First-principles data

formula	symmetry	case	observed	method	remark	result
monoclinic TiMoAl6	C2/m	-	-	EAM (force field)	doubtful: it relaxed to a cell whose proportions differ from the given one's by over 8%	arithmetic mean of the Voigt and Reuss shear moduli 20.71 GPa; aggregate Young's modulus Y (VRH) 54.72 GPa; Poisson's ratio (Hill) 0.321; polycrystalline P-wave velocity 4.590 km/s; v_t (polycrystal) 2.356 km/s; Debye temperature Θ_D from the average sound velocity 305.5 K
rhombohedral Zr2BC	R-3m	-	-	AM05	-	volume 13.5 Å^3/atom
tetragonal Cu2TlSe2	I4/mmm	-	formation enthalpy -118.6 kJ/mol (298 K, EMF of cells with a Cu+ solid electrolyte)	r²SCAN	-	formation energy -0.32 eV/atom
(11-20) rhombohedral LiAgCl2 surface	R3m	6.0 Å thin film	-	vdW-DF-cx	-	conduction band minimum below the vacuum level 3.54 eV
ZrHf5C5N	Cm	-	-	GGA-PBE	-	mean nearest-neighbour (NN) distance of nitrogen for a coordination number of 6 2.330 Å; mean nearest-neighbour (NN) distance of carbon for a coordination number of 6 2.319 Å
rhombohedral Mg3AlSi8	R-3m	-	-	WC	-	formation energy 0.05 eV/atom
hexagonal HfMoN2	P-6m2	-	-	GGA-PBE	-	volume 10.9 Å^3/atom
tetragonal Sr2Pb2ZrSnTi2O12	I4mm	-	-	MACE-MPA-0 (machine-learned potential)	doubtful: the cell and its end members may not have kept one structure	mixing energy relative to SrPbZrTiO6 and SrPbSnTiO6 in the P4mm structure -0.744 meV per atom
Zr3TaC4	R-3m	-	-	r²SCAN	-	density of electronic states g(E) within roughly 0.4 eV on either side of the Fermi level 0.205 states/eV per atom
(100) monoclinic sodium azide surface	-	14.8 Å thin film	-	HSE06@PBE	-	VBM depth below vacuum 6.29 eV
tetragonal PtCuAl4	I422	-	-	GGA-PBE	-	formation energy -0.44 eV/atom
(110) CsCl-type RuTi surface	-	8.6 Å thin film	-	GGA-PBE	-	work function 4.57 eV